DFT (PBEsol) run on Ca6ZrO8 in Fm-3m, temperature: 300 finished: lattice thermal conductivity κl parallel to c at T = 300 K from Boltzmann transport calculations with the PBEsol functional = 6.69 W m-1 K-1
DFT (PBEsol) run on orthorhombic AlCdSSb in Pmn2_1, #31, temperature: 300 finished: lattice thermal conductivity κl parallel to c at T = 300 K from Boltzmann transport calculations with the PBEsol functional = 7.65 W m-1 K-1
DFT (PBEsol) run on ilmenite O3SnZn, temperature: 300 finished: lattice thermal conductivity κl parallel to c at T = 300 K from Boltzmann transport calculations with the PBEsol functional = 5.28 W m-1 K-1
DFT (PBEsol) run on Ca3CdO4 in Pmmn, temperature: 300 finished: lattice thermal conductivity κl parallel to c at T = 300 K from Boltzmann transport calculations with the PBEsol functional = 7.83 W m-1 K-1
DFT (PBEsol) run on trigonal BaMg2P2 in P-3m1, #164, temperature: 300 finished: lattice thermal conductivity κl parallel to c at T = 300 K from Boltzmann transport calculations with the PBEsol functional = 4.85 W m-1 K-1
DFT (PBEsol) run on tetragonal Al2GeMgN4 in I-42m, #121, temperature: 300 finished: lattice thermal conductivity κl parallel to c at T = 300 K from Boltzmann transport calculations with the PBEsol functional = 81.35 W m-1 K-1
DFT (PBEsol) run on triclinic Cu2GeS3TeZn in P1, #1, temperature: 300 finished: lattice thermal conductivity κl parallel to c at T = 300 K from Boltzmann transport calculations with the PBEsol functional = 7.07 W m-1 K-1
DFT (PBEsol) run on tetragonal Ag2AlInSe4 in I-4, #82, temperature: 300 finished: lattice thermal conductivity κl parallel to c at T = 300 K from Boltzmann transport calculations with the PBEsol functional = 0.81 W m-1 K-1
DFT (PBEsol) run on triclinic O12Y4Zr3 in P-1, #2, temperature: 300, grain: 20 finished: lattice thermal conductivity κl parallel to c at T = 300 K from Boltzmann transport calculations with the PBEsol functional = 4.83 W m-1 K-1
DFT (PBEsol) run on ZnSb2O6 in P42/mnm, temperature: 300, grain: 50 finished: lattice thermal conductivity κl parallel to c at T = 300 K from Boltzmann transport calculations with the PBEsol functional = 16.42 W m-1 K-1
DFT (PBEsol) run on cubic BeCd3Te4 in P-43m, #215, temperature: 300 finished: lattice thermal conductivity κl parallel to c at T = 300 K from Boltzmann transport calculations with the PBEsol functional = 4.62 W m-1 K-1
DFT (PBEsol) run on CaMg2Bi2 in P-3m1, temperature: 300 finished: lattice thermal conductivity κl parallel to c at T = 300 K from Boltzmann transport calculations with the PBEsol functional = 4.19 W m-1 K-1; vs experiment: thermal conductivity 2.9 W/(m K) (polycrystal, 302 K, less the electrons' part)
DFT (PBEsol) run on monoclinic As3SbSi2Zn2 in C2, #5, temperature: 300 finished: lattice thermal conductivity κl parallel to c at T = 300 K from Boltzmann transport calculations with the PBEsol functional = 15.02 W m-1 K-1
DFT (PBEsol) run on monoclinic MgTe3Zn2 in Cc, #9, temperature: 300 finished: lattice thermal conductivity κl parallel to c at T = 300 K from Boltzmann transport calculations with the PBEsol functional = 10.59 W m-1 K-1
DFT (PBEsol) run on rhombohedral La3S6Sc in R-3, #148, temperature: 300 finished: lattice thermal conductivity κl parallel to c at T = 300 K from Boltzmann transport calculations with the PBEsol functional = 1.82 W m-1 K-1
DFT (PBEsol) run on cubic GeIn4S4 in Pa-3, #205, temperature: 300 finished: lattice thermal conductivity κl parallel to c at T = 300 K from Boltzmann transport calculations with the PBEsol functional = 3.19 W m-1 K-1
DFT (PBEsol) run on tetragonal Ag2MgSiTe4 in I-4, #82, temperature: 300 finished: lattice thermal conductivity κl parallel to c at T = 300 K from Boltzmann transport calculations with the PBEsol functional = 0.98 W m-1 K-1
DFT (PBEsol) run on monoclinic Cu2Se3Si in Cc, #9, temperature: 300 finished: lattice thermal conductivity κl parallel to c at T = 300 K from Boltzmann transport calculations with the PBEsol functional = 4.42 W m-1 K-1
DFT (PBEsol) run on geikielite (MgTiO3) in R-3, temperature: 300, grain: 20 finished: lattice thermal conductivity κl parallel to c at T = 300 K from Boltzmann transport calculations with the PBEsol functional = 10.21 W m-1 K-1; vs experiment: thermal conductivity 7.53 W/(m K) (commercial dielectric ceramic grade)
DFT (PBEsol) run on Mg3NF3 in Pm-3m, temperature: 300, grain: 20 finished: lattice thermal conductivity κl parallel to c at T = 300 K from Boltzmann transport calculations with the PBEsol functional = 16.74 W m-1 K-1
DFT (PBEsol) run on triclinic O4SbTi in P-1, #2, temperature: 300 finished: lattice thermal conductivity κl parallel to c at T = 300 K from Boltzmann transport calculations with the PBEsol functional = 2.93 W m-1 K-1
DFT (PBEsol) run on chalcopyrite P2SnZn in I-42d, #122, temperature: 300 finished: lattice thermal conductivity κl parallel to c at T = 300 K from Boltzmann transport calculations with the PBEsol functional = 40.38 W m-1 K-1; vs experiment: thermal conductivity 4.2 W/(m K) (polycrystal, 300 K, flash thermal diffusivity)
DFT (PBEsol) run on rhombohedral Ga10MgO16 in R3m, #160, temperature: 300, grain: 20 finished: lattice thermal conductivity κl parallel to c at T = 300 K from Boltzmann transport calculations with the PBEsol functional = 12.41 W m-1 K-1